{"formula": "Sr2NiRh", "sg": "Amm2, No. 38", "case": "neutral vacant Sr site", "xc": "r²SCAN", "M_tot(with vacancy) − M_tot(pristine) [μB]": 0.07}
{"formula": "BaMoSiO6", "sg": "Fddd", "xc": "r²SCAN", "electron polaron level depth (E_CBM − ε_pol) [eV]": 1.97, "E_ST (electron) [eV]": 0.86, "self-trapping energy E_ST of an electron polaron on a metal or metalloid atom [eV]": 0.86}
{"formula": "4H-SrMnO3", "xc": "HSE06", "calculated direct band gap [eV]": 3.54, "experiment": "SrMnO3 (4H hexagonal perovskite, P63/mmc): band gap = 2.5 eV (film, UV-Vis transmission)"}
{"formula": "Ag16In8Al8OSe31", "sg": "P1, No. 1", "xc": "r²SCAN", "enthalpy of formation [eV per atom]": -0.66}
{"formula": "CrAl31Bi16Sb16", "sg": "C2, No. 5", "xc": "r2SCAN+rVV10", "highest magnetic moment on any atom [μB]": 3.48, "μ_0M [T]": 0.00, "FM stabilisation energy against the most favourable competing order [meV per magnetic atom]": -2}
{"formula": "MnPd8Te2", "sg": "C2/m, No. 12", "xc": "r²SCAN", "magnetization M [Bohr magnetons per atom]": 0.00}
{"formula": "Sb2Te3", "sg": "R-3m, No. 166", "xc": "HSE06+D3", "average volume per atom [Å^3/atom]": 30.4, "experiment": "volume = 31.24 Å³/atom (diffraction)"}
{"formula": "LiGe3AsTe5", "sg": "Cm, No. 8", "case": "(31-2) face", "xc": "r2SCAN+rVV10", "surface energy γ [J/m²]": 0.39}
{"formula": "Ca16SnV15O48", "sg": "P-1", "xc": "r2SCAN+U", "enthalpy of formation [eV per atom]": -2.92}
{"formula": "orthorhombic La2CoO4", "xc": "HSE06", "calculated direct band gap [eV]": 3.52, "crystal density [g/cm^3]": 6.87, "energy relative to the most stable decomposition products [meV atom⁻¹]": 41}
{"formula": "MnFe6Ga6", "sg": "Immm, No. 71", "case": "(010) face", "xc": "r²SCAN", "adsorption energy of the undissociated H2O molecule with the r²SCAN meta-GGA [eV]": -0.48}
{"formula": "Sr2Sb2O5", "sg": "P21/m", "xc": "the study of doping limits (r2SCAN, against HSE06's band edges)", "upper limit of the Fermi level under n-type doping, measured down from the CBM [eV]": 0.26}